Formula	Symmetry	System	Method	Remark	Result	lab value
In₂ZnPdIr₂Ti₃	Amm2, No. 38	-	MACE-MPA-0 (machine-learned potential)	-	lowest zone-centre optic mode frequency (negative when imaginary) 51.46 cm^-1	-
X2-Sc₂SiO₅	-	(001) in-plane biaxial strain of +1.5%	DD-r²SCANH	-	calculated Eg (direct) 7.426 eV	-
C₈H₆Te₂	P2₁/c, No. 14	at 1.5 GPa	r2SCAN	doubtful	me* 1.74 m_0	-
SnK₂Cl₄I₂	I4/mmm, No. 139	-	evGW0@r²SCAN	-	absorption edge at α = 10 μm⁻¹ 5.196 eV; R at 589 nm 7.338 %; RI at 589 nm 1.743; extinction coefficient k at 589 nm 0.000; RI at 193 nm 1.818; extinction coefficient k at 193 nm 0.103	-
BiOF	R-3m, No. 166	-	PBEsol	doubtful	orientationally averaged effective hole mass (harmonic average) 1.621 m_0	-
Ni₃Sr₄Sb	Pmm2, No. 25	-	r²SCAN+rVV10	-	near-Fermi-level density of states (DOS, window half-width ≈ 0.2 eV) 0.570 states/eV per atom	-
C₇H₄Cl₂O	P2₁, No. 4	(001) in-plane biaxial strain of +3%	SCAN+rVV10	-	calculated E_gap 3.06 eV	-
Sc₂GeO₅	C2/c, No. 15	-	r²SCAN+rVV10	doubtful	orientationally averaged effective hole mass (harmonic average) 2.781 m_0	-
Ta2Nb3Pt	Cmmm	-	r2SCAN	-	near-Fermi-level density of states (DOS, window half-width ≈ 0.2 eV) 0.804 states/eV per atom; GH 64.80 GPa; Hill-averaged Young's modulus 176.1 GPa; Poisson's ratio (Voigt–Reuss–Hill average) 0.359; aggregate compressional wave velocity VP 4.706 km s⁻¹; polycrystalline transverse sound velocity 2.210 km s⁻¹	-
Al₄Au₃La₂Ge	P-4m2, No. 115	-1% [100] uniaxial strain	r²SCAN+SOC	-	average volume per atom 20.5 Å³ per atom	-
Pd₃Co	I4/mmm, No. 139	-	LDA	-	average volume per atom 13.3 Å³ per atom	-
HfBi₁₂O₂₀	I23, No. 197	(001) in-plane biaxial strain of +1.2%	HSE06	-	calculated E_gap 3.40 eV	-
AlGa₇P₂Sb₆	R3m, No. 160	-	PET-MAD-S 1.6 (machine-learned potential)	-	GH 33.05 GPa; Hill-averaged Young's modulus 82.52 GPa; C11 101.3 GPa; C12 33.43 GPa; C13 26.26 GPa; C33 117.8 GPa	-
Pt₆MnZn₅	Immm, No. 71	-	SevenNet-0 (machine-learned potential)	not the ground state	B0 173 GPa	-
chalcopyrite InAgSe₂	I-42d, No. 122	-	PBEsol	-	C44 19.86 GPa; Poisson's ratio (Voigt–Reuss–Hill average) 0.378; aggregate compressional wave velocity VP 3.555 km s⁻¹; polycrystalline transverse sound velocity 1.572 km s⁻¹; Debye temperature derived from elastic moduli 175.4 K	longitudinal speed of sound = 3.296 km/s (tetragonal chalcopyrite, ceramic, ultrasonic resonance interference), transverse speed of sound = 1.515 km/s (tetragonal chalcopyrite, ceramic, ultrasonic resonance interference), Debye temperature = 138 K (chalcopyrite, single crystal)
BiTh	Imma, No. 74	-	WC	doubtful: it includes the strain energy of another functional's geometry	energy relative to the R-3m ordering -80.76 meV/atom	-